formula & space group & lab value & functional & remark & V/N [Å3/atom] \\
\hline
Mg8Si3Ge & Pm-3m & - & DFT (PBE) & - & 21.6 \\
CaAl2Si2 & P-3m1 & volume 21.11 Å³/atom (diffraction) & DFT (PBEsol) & - & 20.6 \\
Cd2Hg3ZnSe3Te3 & Cm & - & r2SCAN meta-GGA & - & 31.2 \\
Pb2K & Fd-3m & Pb2K (P63/mmc): volume 34.44 Å³/atom (diffraction) & r2SCAN meta-GGA & - & 35.7 \\
Al2GaIn2Sb5 & R3m & - & DFT (PBE) & - & 32.6 \\
WMo2Se3Te3 & Cm & - & PBE+D3(BJ) & - & 21.8 \\
InSc3N4 & Pm-3m & - & PET-OMat-S (machine-learned potential) & - & 11.9 \\
BiSbTe3 & P2_1/m & - & PBE+D3(BJ) & - & 33.0 \\
ZrHfBa2SO5 & Imma & - & SevenNet-0 (machine-learned potential) & - & 16.8 \\
GaIn3N4 & P-43m & - & GFN1-xTB (tight binding) & - & 16.1 \\
Ta3CoW2Mo3 & R3 & - & MACE-MPA-0 (machine-learned potential) & - & 16.1 \\
NiCoGeSi & Pmc2_1 & - & SevenNet-l3i5 (machine-learned potential) & - & 12.7 \\
rutile-type IrO2 & - & volume 10.68 Å³/atom (diffraction) & SevenNet-0 (machine-learned potential) & - & 11.0 \\
Zn3MgGe4O12 & C2 & - & DFT (PBEsol) & - & 11.1 \\
HfPbO3 & P4mm & HfPbO3 (Pbam): volume 13.97 Å³/atom (diffraction) & DFT-LDA & - & 13.7 \\
FeGeNi4O8 & F-43m & - & DFT (PBE) & not the ground state & 10.3 \\
Al2O3 & R-3 & Al2O3 (R-3c): volume 8.50 Å³/atom (diffraction) & CHGNet 0.3.0 (machine-learned potential) & - & 9.2 \\
Ta3CN2 & Amm2 & - & SevenNet-l3i5 (machine-learned potential) & - & 11.7 \\
Ru2GeSi & P2_1 & - & r2SCAN meta-GGA & - & 13.7 \\
Sc3In2N5 & C2/m & - & DFT (PBEsol) & - & 11.8 \\
AlIn3P3As & Amm2 & - & MACE-MPA-0 (machine-learned potential) & - & 25.6 \\
β-tin Si & I4_1/amd & Si (Fd-3m): volume 20.02 Å³/atom (298 K, diffraction) & DFT (PBE) & - & 15.4 \\
SnHfO4 & C2/m & - & MACE-MPA-0 (machine-learned potential) & - & 14.1 \\
Zr2SSe2Te & Pm & - & PBE+D3(BJ) & - & 25.0 \\